Computed values

| Crystal | Symmetry | System | Method | Remark | Result | expt. |
|---|---|---|---|---|---|---|
| Sr-Al compound Sr8Al7 | P213 | point defect Cu_i | r2SCAN meta-GGA | - | binding energy of one added Cu atom -0.14 eV; volume that one added Cu atom takes up -6.5 Å³; change of the cell's net moment with one Cu atom added -0.82 μB | - |
| Pb4SnTe5 (lead tin telluride) | R-3m | (10-17) facet | PET-MAD, on structures that it relaxed and DFT didn't | on (10−17), S next to Pb, H to Te | barrier to splitting gaseous H2S by a learned potential, which relaxed the structures 0.24 eV; barrier to splitting adsorbed H2S by a learned potential, which relaxed the structures 0.71 eV; transition-state energy for splitting H2S by a learned potential, which relaxed the structures 0.24 eV | - |
| YSc3O6 | P21/m | - | HSE06 hybrid DFT | - | calculated least direct gap 4.26 eV; calculated band gap with spin-orbit coupling 4.26 eV | - |
| Ag16HgZn7Si8Se32 | I-4 | - | r2SCANh | - | calculated band gap 1.92 eV | - |
| 4H-SiC | P63mc | vanadium-on-Si substitution | the study of a defect (r2SCAN, against HSE06's band edges) | - | defect's formation energy in mid-gap, under the growth that favours it 2.74 eV; defect's formation energy in mid-gap on its cheapest site, under the growth that favours it 2.74 eV | - |
| SmP3O9 | C2221 | - | r2SCAN meta-GGA | - | formation energy -2.72 eV per atom | - |
| Sr8Mn2FeN8 (strontium manganese iron nitride) | C2/m | neutral point defect V_N, N-rich conditions | r2SCAN meta-GGA | - | formation energy 2.62 eV | - |
| Ta-Rh compound Ta5Rh | C2/m | - | r2SCAN meta-GGA | - | density 16.22 g/cm³; energy above competing phases -1 meV/atom; cohesive energy 7.78 eV/atom; states at Fermi level 0.55 per eV per atom | - |
| tetragonal WSi2(103) | - | - | r2SCAN+rVV10 | - | surface energy 2.86 J/m² | - |
| LiGaS2 | Pna21 | (010) surface | r2SCAN+rVV10 | - | surface energy 0.64 J/m² | - |
| Cd4ZnTe5 (cadmium zinc telluride) | R3m | neutral point defect V_Cd | r2SCAN meta-GGA | - | change of the net moment by a vacancy 0.00 μB | - |
| Ag2PdP2O7 | C2/c | - | r2SCAN+rVV10 | - | formation energy -1.57 eV per atom | - |
| CdTeO4 | P2/c | - | HSE06 hybrid DFT | - | net magnetic moment 0.00 μB per atom | - |
| CaGeO3 | C2/c | - | r2SCAN meta-GGA | - | net magnetic moment 0.00 μB per atom | - |
| 2H-BaMnO3 | P63/mmc | - | HSE06 hybrid DFT | - | volume 13.6 Å³ per atom | volume = 13.54 Å³/atom (diffraction) |
| LaZn3Ge (lanthanum zinc germanide) | I4mm | (112) facet | r2SCAN meta-GGA | on the Ge side of (112), N next to La, H to Ge | energy of NH3's fragments side by side in r2SCAN -0.07 eV | - |
| HfCu2Si2 (hafnium copper silicide) | I4/mmm | - | r2SCAN meta-GGA | - | bulk modulus 160 GPa | - |
| Zn16Se15I | Cm | - | r2SCANh | - | calculated band gap 0.00 eV | - |
| PmAg3Te3 (promethium silver telluride) | R-3 | (11-23) facet | r2SCAN meta-GGA | - | surface energy 0.24 J/m² | - |
| Y4CuTe3 (yttrium copper telluride) | Cmmm | - | HSE06 hybrid DFT | - | net magnetic moment 0.00 μB per atom | - |
| Cs2SnO12H6 | P-3 | - | r2SCAN+rVV10 | - | depth of the self-trapped hole's level 3.04 eV; hole self-trapping energy 1.143 eV | - |
| Ruddlesden–Popper Sr4Ti3O10 | - | point defect Sb_O | r2SCAN, against HSE06's band edges | - | peak of the defect's emission 1.81 eV; defect's classical barrier to capture 1.14 eV | - |
| Hf-Ta-V compound HfTaV4 | F-43m | (211) facet | r2SCAN meta-GGA | - | surface energy 2.47 J/m² | - |
| Cd8Se7S | F-43m | - | r2SCAN meta-GGA | - | electronic permittivity by r2SCAN 6.43 | - |
| Pd-Au-Hg compound Pd2AuHg | Fm-3m | (211) facet | r2SCAN meta-GGA | - | work function 4.79 eV | - |
| perovskite SrBiO3 | - | - | r2SCANh | - | volume 15.3 Å³ per atom | volume = 15.38 Å³/atom (diffraction) |
| Er3CuAl3Ge2 (erbium copper aluminum germanide) | P-62m | - | r2SCAN meta-GGA | - | formation energy -0.73 eV per atom | - |
| Gd-Mg-Rh compound GdMg2Rh | Cmcm | - | r2SCAN meta-GGA | - | shear modulus 28 GPa; Young's modulus 74 GPa | - |
| Er3S4 (erbium sulfide) | Cmmm | - | r2SCAN meta-GGA | - | shear modulus 49 GPa; Young's modulus 120 GPa | - |
| Sr-Mg-Pd compound SrMg4Pd2 | P42/mnm | - | r2SCAN meta-GGA | - | net magnetic moment 0.00 μB per atom | - |
| Tl2CdTe2 (thallium cadmium telluride) | P21/c | - | r2SCAN meta-GGA | - | bulk modulus 17 GPa | - |
| double perovskite Ba2InTaO6 | - | - | derived from HSE06, and from the study of doping limits (r2SCAN, against HSE06's band edges) | - | span between the two doping limits 2.96 eV | - |